DFT results

Formula & Symmetry & Case & Functional & Remark & Result & experiment \\
\hline
Cu$_2$CdSnTe$_4$ & I$\bar{4}$2m & Mn$_{\mathrm{Cd}}$ defect, substitution level 1/4 & HSE06 & doubtful & theoretical widest gap near the Fermi level 0.616 eV & - \\
In$_8$Te$_3$Se$_4$S & Pm & neutral O$_{\mathrm{i}}$ defect, supercell size: 32 atoms & MS1 & - & theoretical widest gap near the Fermi level 0.810 eV; theoretical gap between filled and empty levels 0.810 eV & - \\
TiS$_2$ & I4$_1$/amd & Ce$_{\mathrm{Ti}}$ defect, substitution level 1/8 & HSE06 & - & theoretical widest gap near the Fermi level 0.626 eV; theoretical gap between filled and empty levels 0.626 eV & undoped TiS2 (CdI2 type, P-3m1): band gap 0.3 eV (single crystal) \\
Ti3SiO8 & Pm & Hf substituting for Ti (site 3 of 3), 1 in 6 & HSE06 & - & theoretical widest gap near the Fermi level 4.344 eV; theoretical gap between filled and empty levels 4.344 eV & - \\
ScInN$_2$ & Pmmm & neutral V$_{\mathrm{N}}$ defect (next to 2 In and 4 Sc), supercell size: 24 atoms & PBEsol & - & theoretical widest gap near the Fermi level 0.719 eV; theoretical gap between filled and empty levels 0.000 eV & - \\
La$_2$Cl$_5$At & Pm & - & HSE06 & - & theoretical widest gap near the Fermi level 4.187 eV; theoretical gap between filled and empty levels 4.187 eV & - \\
Ca$_2$ZrSnN$_4$ & P2/m & - & LDA & - & theoretical widest gap near the Fermi level 0.816 eV; theoretical gap between filled and empty levels 0.816 eV & - \\
RuSi$_4$P$_4$ & P1 & Pb$_{\mathrm{P}}$ defect (site 2 of 4), substitution level 1/16 & PBEsol & - & theoretical widest gap near the Fermi level 0.875 eV; theoretical gap between filled and empty levels 0.000 eV & undoped RuSi4P4 (P1): band gap 1.9 eV (powder, diffuse reflectance) \\
NaMgIrH6 & F-43m & Mn substituting for Ir, 1 in 4 & LC-ωPBE & doubtful: the run may have ended in a false, metastable or unconverged electronic or spin state & theoretical widest gap near the Fermi level 2.685 eV; theoretical gap between filled and empty levels 0.000 eV & - \\
MgCdSi$_2$P$_4$ & I$\bar{4}$ & - & WC & - & theoretical widest gap near the Fermi level 1.377 eV; theoretical gap between filled and empty levels 1.377 eV & - \\
YTl$_2$BiS$_4$ & P2/m & - & r2SCAN+rVV10 & - & theoretical widest gap near the Fermi level 0.997 eV; theoretical gap between filled and empty levels 0.997 eV & - \\
Y$_3$ScO$_6$ & R$\bar{3}$ & - & DSH & - & theoretical widest gap near the Fermi level 7.561 eV; theoretical gap between filled and empty levels 7.561 eV & - \\